First-principles data

Crystal, Symmetry, Case, Theory, Remark, Result, measured
Ge2TeSe, -, two-dimensional crystal, DFT-r2SCAN, doubtful, ionization potential 4.5 eV, -
Al2S2Se, P-3m1, -, PBE+D3(BJ), -, hole mass (harmonic mean over directions) 0.625 m_e, -
Cd3F2Br2Cl2, Fmmm, uniaxial strain ∥ [010]: +2%, PET-OMAD-S+D3(BJ) (machine-learned potential), -, "energy relative to the unstrained cell 1.481 meV/atom; uniaxial stress, positive in tension 0.843 GPa", -
HfO2 (hafnium(IV) oxide), P42/mnm, in the RuO2 lattice, DFT-PBE, -, calculated band gap 4.6 eV, unstrained HfO2 (amorphous): band gap = 5.7 eV (electron energy loss spectroscopy)
CoCl2 (cobaltous chloride), -, two-dimensional crystal, DFT-r2SCAN, -, electron affinity 5.4 eV, -
Hf2W3N5, R-3m, -, PET-OMAD-S (machine-learned potential), -, lowest optical phonon at the zone centre (negative if imaginary) -81.94 cm⁻¹, -
Ge3Si2C7, Cm, +1.2% (100) biaxial strain, DFT-PBE, -, "density of states within about 0.4 eV of the Fermi level 0.181 states/eV per atom; energy relative to the unstrained cell 2.845 meV/atom; mean in-plane stress, positive in tension 3.286 GPa", -
LaMnGa2, P4/mmm, +1.2% (001) biaxial strain, DFT-PBEsol, -, volume 19 Å³/atom, -
Ta2NbPO10, Pmm2, -, DFT-PBE, doubtful, electron effective mass 0.85 m_e, -
InAl3O6, R-3, -, SevenNet-l3i5 (machine-learned potential), -, elastic constant C44 68.79 GPa; Poisson's ratio (Hill average) 0.256; longitudinal speed of sound in a polycrystal 8.049 km/s; transverse speed of sound in a polycrystal 4.613 km/s; elastic Debye temperature 699.6 K, -
Sc2BiAlO6, R3, uniaxial strain ∥ [0001]: -1%, DFT-PBEsol, -, lattice constant a 5.352 Å; lattice constant c 14.18 Å; density 5.976 g/cm³; mean distance to the nearest neighbour 2.002 Å; shortest distance from Al to its first shell of neighbours 1.936 Å; longest distance from Al to its first shell of neighbours 1.976 Å, -
4H-carborundum, P63mc, -4.5% (0001) biaxial strain, DFT-PBEsol, -, lattice constant a 2.941 Å; lattice constant c 10.19 Å; density 3.490 g/cm³; mean distance to the nearest neighbour 1.826 Å; shortest distance from Si to its first shell of neighbours 1.825 Å; longest distance from Si to its first shell of neighbours 1.878 Å, "unstrained SiC (4H, P63mc): a = 3.07 Å, density = 3.21 g/cm³"
CdSnO3 (cadmium metastannate), C2/m, -2.4% (100) biaxial strain, LAK, -, electron effective mass 0.22 m_e, -
In4PN3, P-43m, -, DFT-PBEsol, -, volume 18 Å³/atom, -
V4WCN4, P3m1, in the Nb4WCN4 lattice, DFT-PBEsol, -, mean distance to the nearest neighbour 2.162 Å; mean distance from the V site to its 6 nearest neighbours 2.222 Å, -
Rb2Cu2Cl3Br3, Cm, -, PET-OMat-S (machine-learned potential), -, formation energy -1.1 eV/atom, -
Ti2AgAl, P4/mmm, -, MS2, -, density of states within about 0.2 eV of the Fermi level 1.036 states/eV per atom; mean Fermi velocity 2.936 10⁵ m/s, -
Pt3Ni3GeSi5, Pm, -, DFT-PBEsol, doubtful, density of states within about 0.4 eV of the Fermi level 0.265 states/eV per atom, -
La2ScAlO6, P4/mmm, -, DFT-PBEsol, -, hole mass (harmonic mean over directions) 0.742 m_e, -
CaGe3Se2S2, P4/mmm, -, DFT-PBEsol, without LO-TO splitting, highest zone-center phonon 281 cm-1, -
C15 MgCu2, -, at a pressure of 10 GPa, DFT-PBEsol, -, volume 13 Å³/atom, MgCu2 (Fd-3m) at ambient pressure: volume = 14.42 Å³/atom (diffraction)
zinc-blende GeC, F-43m, -1% biaxial strain in the (001) plane, DFT-r2SCAN, -, "energy relative to the unstrained cell 3.155 meV/atom; mean in-plane stress, positive in tension -3.992 GPa", -
NaLiNb2O6, R3, "+3% strain along the [0001] axis, no transverse cell relaxation", DFT-PBE, -, "hole mass (harmonic mean over directions) 2.781 m_e; energy relative to the unstrained cell 5.141 meV/atom; uniaxial stress, positive in tension 4.988 GPa", -
TaVO5, Cmcm, at a pressure of 2 GPa, PBE0, -, calculated band gap 3.2 eV, -